Computed values

According to DFT-PBEsol, zircon-type YAsO4 (I41/amd) has a ΔE<sub>f</sub> of -2.48 eV atom⁻¹.

At the DFT-PBEsol level, W<sub>3</sub>Nb (No. 221) shows a ΔE<sub>f</sub> of 0.50 eV atom⁻¹.

According to DFT-PBEsol, KLaTe2 (R-3m) has a ΔE<sub>f</sub> of -1.45 eV atom⁻¹.

At the MACE-MPA-0 (machine-learned potential) level, IrSn<sub>2</sub> (No. 225) shows a ΔE<sub>f</sub> of -0.29 eV atom⁻¹.

At the DFT-PBEsol level, A15 trimolybdenum silicide shows a ΔE<sub>f</sub> of -0.37 eV atom⁻¹. In experiments on Mo3Si (Pm-3n), the formation enthalpy is -116.4 kJ/mol (cubic).

According to PET-OMat-S (machine-learned potential), MoP<sub>2</sub> (molybdenum diphosphide) (No. 191) has a ΔE<sub>f</sub> of 0.44 eV atom⁻¹.

According to DFT (LDA), RuMo (No. 164) has a ΔE<sub>f</sub> of 0.12 eV atom⁻¹.

According to WC, K2MgZnF6 (Fm-3m) has a ΔE<sub>f</sub> of -3.07 eV atom⁻¹.

At the DFT-r2SCAN level, WSi<sub>3</sub>C<sub>4</sub> (No. 156) shows a ΔE<sub>f</sub> of -0.04 eV atom⁻¹.

At the DFT-PBEsol level, TaVC<sub>2</sub> (No. 187) shows a ΔE<sub>f</sub> of -0.37 eV atom⁻¹.

According to vdW-DF-cx, LiTlGe (F-43m) has a ΔE<sub>f</sub> of -0.08 eV atom⁻¹.

At the DFT-PBEsol level, NbRe<sub>2</sub> (No. 164) shows a ΔE<sub>f</sub> of -0.02 eV atom⁻¹.

According to DFT-PBEsol, ScAgS<sub>2</sub> (No. 156) has a ΔE<sub>f</sub> of -1.26 eV atom⁻¹.

According to DFT-r2SCAN, epsilon-HfH2 (I4/mmm) has a ΔE<sub>f</sub> of -0.54 eV atom⁻¹. In the lab, HfH2 (I4/mmm) shows a formation enthalpy of -142 kJ/mol (H2 reaction calorimetry at 334 K).

At the DFT-r2SCAN level, LaIr3B2 (P6/mmm) shows a ΔE<sub>f</sub> of -0.70 eV atom⁻¹.

According to DFT-PBEsol, Heusler ScPd<sub>2</sub>Al (No. 225) has a ΔE<sub>f</sub> of -0.95 eV atom⁻¹.

According to DFT-PBEsol, Ti<sub>2</sub>InGe (No. 194) has a ΔE<sub>f</sub> of -0.27 eV atom⁻¹.

At the DFT-PBE level, HfZr<sub>2</sub>NbN<sub>4</sub> (No. 187) (remark: doubtful: it includes the strain energy of another functional's geometry) shows a ΔE<sub>f</sub> of -1.72 eV atom⁻¹.

At the DFT-PBEsol level, HfRuPtSi<sub>2</sub> (No. 119) shows a ΔE<sub>f</sub> of -0.83 eV atom⁻¹.

At the DFT-PBEsol level, Ga<sub>2</sub>AlAs<sub>2</sub>Sb (No. 119) shows a ΔE<sub>f</sub> of -0.26 eV atom⁻¹.

At the DFT (LDA) level, BaMg<sub>2</sub>BiAs (No. 12) shows a ΔE<sub>f</sub> of -0.80 eV atom⁻¹.

At the DFT (LDA) level, A15 Zr<sub>3</sub>Au (No. 223) shows a ΔE<sub>f</sub> of -0.42 eV atom⁻¹.

According to PBE+D3, rock salt cesium chloride has a ΔE<sub>f</sub> of -2.18 eV atom⁻¹. In experiments on CsCl (Pm-3m), the formation enthalpy is -443.1 kJ/mol (298.15 K, evaluated thermochemical data).

At the PBE+rVV10L level, TaReMoP<sub>3</sub> (No. 174) shows a ΔE<sub>f</sub> of -0.63 eV atom⁻¹.